DFT results

We ran GW (G₀W₀@r²SCAN) on MgZn3O4 in Cmmm and found that its calculated widest gap near the Fermi level is 3.438 eV and its calculated gap between filled and empty levels is 3.438 eV. Experiment gives MgZn3O4 (alloy, P63mc) a band gap of 3.83 eV (film, optical absorption).